First-principles data

crystal	space group	system	method	remark	result	observed
SnS$_2$	Pnnm, no. 58	-	HSE06	-	calculated lowest direct band-gap energy E$_{dir}$ 0.927 eV	SnS2 (P-3m1): smallest direct gap = 2.88 eV (optical measurement)
Ti$_3$S$_5$Se	P3m1, no. 156	-	r2SCAN+rVV10	doubtful: it includes the strain energy of another functional's geometry	heat of formation -1.38 eV per atom	-
TlAlMo2O8	P-3m1	-	mBEEF	-	heat of formation -2.36 eV per atom	-
LaGa6AlN8	P-42m	-	PBEsol	-	K$_0$ 167 GPa	-
ordered Mg$_{1.5}$Zn$_{0.5}$IrSi	P3m1, no. 156	-	r2SCAN	-	resistivity ρ at 300 K 9.6 μΩ·cm	-
ordered Ge$_{0.2}$Si$_{0.8}$C	P3m1, no. 156	-	LDA	-	CBM effective mass 0.36 m0	-
MgCd2Zn	Fm-3m	-	PBEsol	-	mean atomic volume 19.1 Å³ per atom	-
LiIn3Mn4Sn4	I4mm	-	PBEsol	-	Hill-averaged Poisson ratio 0.253; polycrystalline longitudinal sound velocity 3.430 km/s; transverse acoustic velocity v$_T$ in polycrystalline form 1.972 km/s; Debye temperature from elastic constants 241.7 K	-
AlSiP	Cm	-	PBEsol	doubtful	total (electronic + ionic) dielectric constant 11.7	-
trigonal Mn2EuP2	P-3m1	-	PBEsol	-	density 6.588 g/cm3; average nearest-neighbor distance ⟨d$_{NN}$⟩ 2.367 Å; a-axis lattice constant 3.744 Å; c 6.723 Å; average distance from the Eu site to its 6 nearest neighbors 2.876 Å	-
Cu$_2$TaTi	Fm$\bar{3}$m, no. 225	-	PBEsol	-	mean atomic volume 14.2 Å³ per atom	-
SnCuBa	Imm2, no. 44	-	PBEsol	-	calculated E$_{gap}$ 0.00 eV	-
CdBa$_4$	I4/m, no. 87	-	PET-OMat-S (machine-learned potential)	-	heat of formation -0.13 eV per atom	-
MoVRuC	P-3m1	-	PBEsol	-	heat of formation -0.21 eV per atom	-
RuY	Pm$\bar{3}$m, no. 221	-	r2SCAN+SOC	-	heat of formation -0.31 eV per atom	-
AuAg$_2$Na$_3$F$_6$	C2/m, no. 12	-1.6% biaxial strain in the (001) plane	r2SCAN+D3(BJ)-ATM	-	calculated lowest direct band-gap energy E$_{dir}$ 2.348 eV	-